Calculated properties

| Compound | Space group | System | Method | Calculated minimum direct band gap [eV] | experiment |
|---|---|---|---|---|---|
| Ta2O5 | Cmmm | +1% uniaxial strain along [010] | DFT (PBEsol) | 2.942 | unstrained Ta2O5 (Amm2): band gap 4.0 eV (powder, diffuse reflectance) |
| monoclinic CaCH$_{2}$O$_{3}$Cl | C2/m | +1% biaxial strain in the (001) plane | HSE06@PBE | 5.459 | - |